[GGA-PBEsol] GeSiC in No. 119, -1.5% (001) biaxial strain: V/N = 13.5 A^3/atom
[DFT-LDA] GeBr3 in R-3, on the lattice of GeI3: effective mass of electrons = 0.87 mₑ
[PET-OMat-S (machine-learned potential)] MnFe3PtNi3 in No. 44, +1% (001) biaxial strain: V/N = 12.1 A^3/atom
[WC] Ba2PVN4 in No. 99: magnetic moment per atom = 0.10 μB/atom
[MACE-MPA-0 (machine-learned potential)] MnAu5Sb in No. 123: V/N = 20.2 A^3/atom
[r2SCAN meta-GGA] Hf6VSb2 in P-62m, at 1.5 GPa: mean density of states in a window of roughly ±0.2 eV centred on E_F = 0.726 states/eV per atom
[GGA-PBEsol] AgAl in Cmmm: R(589 nm) = 61.52 %, refractive index n (λ = 589 nm) = 2.344, extinction coefficient k at 589 nm = 3.631, refractive index n (λ = 193 nm) = 0.785, extinction coefficient k at 193 nm = 1.435
[PET-MAD-S 1.6 (machine-learned potential)] BaRuO3 in No. 186: V/N = 14.7 A^3/atom; vs experiment: BaRuO3 (R-3m): volume = 13.78 Å³/atom (diffraction)
[vdW-DF2] CsCl-type CsBr in No. 221, -1.6% (110) biaxial strain (remark: doubtful): reciprocal of the direction-averaged inverse hole effective mass = 1.354 mₑ
[PET-OMAD-S (machine-learned potential)] Ba2PbTiO6 in Fm-3m, +3% biaxial strain in the (001) plane, other dimensions held: strain energy = 23.37 meV per atom, average in-plane normal stress (+ tensile, − compressive) = 8.225 GPa
[PET-OMAD-S (machine-learned potential)] TiAl2 in No. 59, +1.5% (001) biaxial strain: V/N = 16.5 A^3/atom; vs experiment: unstrained TiAl2 (Cmmm): volume = 16.09 Å³/atom (diffraction)
[HSE06 hybrid DFT] In2SnGeO7 in No. 8: lattice parameter a = 6.629 Å, lattice constant b = 8.998 Å, c-axis lattice parameter = 5.211 Å, theoretical density = 5.810 g cm⁻³, mean NN distance = 1.879 Å, β (conventional cell) = 101.4 deg
[MACE-MPA-0 (machine-learned potential)] Co2Cu4AgMg in Pmm2: B_0 = 113 GPa
[GGA-PBEsol] CsInZnF6 in P312 (remark: doubtful): reciprocal of the direction-averaged inverse hole effective mass = 5.803 mₑ
[r2SCAN meta-GGA] MgVRh4Ga2 in No. 123: V/N = 13.8 A^3/atom
[HSE06 hybrid DFT] BePbN2 in I-42d: theoretical min. direct gap = 1.226 eV, polycrystalline shear modulus in the Voigt-Reuss-Hill approximation = 88.90 GPa, Young's modulus (Voigt–Reuss–Hill average) = 223.3 GPa, c11 = 232.7 GPa, c12 = 120.7 GPa, c13 = 110.2 GPa